[GFN1-xTB (tight binding)] WS2 (P-6m2) (remark: doubtful: it relaxed to a cell whose proportions differ from the given one's by over 8%): harmonic mean of the directional hole effective masses = 0.887 mₑ [experimental value: WS2 (single layer, P63/mmc): hole mass 0.4 m_e (monolayer, film, 110 K, ARPES)]
[rev-vdW-DF2] C2HgN2 (I-42d), at p = 6 GPa: harmonic mean of the directional hole effective masses = 2.793 mₑ
[MGGAC] wurtzite ZnSe (P63mc): harmonic mean of the directional hole effective masses = 0.394 mₑ [experimental value: ZnSe (phase not stated): hole mass 0.6 m_e (300 K, zincblende and wurtzite not distinguished)]
[r2SCAN] ScB6As7 (R3): harmonic mean of the directional hole effective masses = 0.364 mₑ, polycrystalline shear modulus in the Voigt-Reuss-Hill approximation = 58.72 GPa, VRH-averaged elastic modulus E = 150.1 GPa, elastic stiffness c11 = 183.3 GPa, elastic stiffness c12 = 66.39 GPa
[r2SCAN] BaTi2O5 (C2/m): harmonic mean of the directional hole effective masses = 3.204 mₑ
[HLE17] Cd3GeS3Te (Amm2), -4.5% biaxial strain in the (001) plane: harmonic mean of the directional hole effective masses = 0.689 mₑ
[mBEEF] Al2ZnSnN4 (Pm): harmonic mean of the directional hole effective masses = 0.589 mₑ
[GFN1-xTB (tight binding)] ZrS3 (P21/m), [001]–[010] shear strain: +4.5% (remark: doubtful: it relaxed to a cell whose proportions differ from the given one's by over 8%): harmonic mean of the directional hole effective masses = 1.377 mₑ, strain energy = 4.165 meV per atom, tangential stress = 1.534 GPa [experimental value: unstrained ZrS3 (P21/m): hole mass 0.87 m_e (along b, nano-ARPES)]
[r2SCAN] LiIBr2 (P63/mmc): harmonic mean of the directional hole effective masses = 1.146 mₑ
[BLYP] Mg4CdSnS6 (P2/m): harmonic mean of the directional hole effective masses = 0.637 mₑ
[PBEsol] Fr2AsOF5 (I4mm), at p = 4.5 GPa: harmonic mean of the directional hole effective masses = 1.647 mₑ
[HSE06+D3(BJ)] C10H10F6IN2P (C2/m), (100) biaxial strain, ε = -1.5% (remark: doubtful): harmonic mean of the directional hole effective masses = 1.641 mₑ
[MS2] Al2TiO5 (Pnnm), at p = 5 GPa (remark: doubtful): harmonic mean of the directional hole effective masses = 3.589 mₑ
[PBEsol] SrIn2SnO6 (R-3) (remark: doubtful): harmonic mean of the directional hole effective masses = 2.256 mₑ
[LDA] C18H10Cl2O2Se2 (P-1): harmonic mean of the directional hole effective masses = 5.601 mₑ
[LDA] C10H24P2O4 (C2/m) (remark: doubtful): harmonic mean of the directional hole effective masses = 2.616 mₑ
[PBEsol] Sr12Si3GeO4 (Pm) (remark: doubtful: the gap is so narrow that the bands may be inverted): harmonic mean of the directional hole effective masses = 0.140 mₑ
[r2SCAN+D3(BJ)] CS2 (Pnma): harmonic mean of the directional hole effective masses = 1.605 mₑ
[r2SCAN] NaGaCl3Br (Cm), Cm-type order, 44% pairs of dissimilar atoms (remark: doubtful): harmonic mean of the directional hole effective masses = 2.093 mₑ
[PBEsol] α-CdP2, at p = 1 GPa: harmonic mean of the directional hole effective masses = 0.532 mₑ
[r2SCAN] HfO2 (Pca21): harmonic mean of the directional hole effective masses = 1.899 mₑ
[r2SCAN+D3(BJ)] SeOI2 (Pmmn) (remark: doubtful): harmonic mean of the directional hole effective masses = 2.013 mₑ
[LDA] La2ScInO6 (P21/c), at p = 9 GPa (remark: doubtful): harmonic mean of the directional hole effective masses = 1.235 mₑ
[MN12-L] NiAs-type MgTe (P63/mmc), -1% uniaxial strain along [11-20]: harmonic mean of the directional hole effective masses = 0.525 mₑ